First-principles data

orthorhombic FeCr2Cl6 [Pnnm] by r2SCAN+U+rVV10 => E_form -1.29 eV atom⁻¹
tetragonal LiMnAs [P4/nmm] by r²SCAN => maximum atomic magnetic moment μ_max 3.80 μ_B, magnetic polarization J 0.00 T, FM stabilisation energy against the most favourable competing order -492.7 meV per magnetic atom [measured: ordered moment 3.72 μB (tetragonal, antiferromagnetic, for Mn, 1.6 K, neutron powder diffraction)]
orthorhombic CsFeO3 [Pbcm] by r²SCAN => E_form -1.43 eV atom⁻¹
C15 LuNi2 by r²SCAN => shear modulus G 58.7 GPa, modulus of elasticity in tension 155 GPa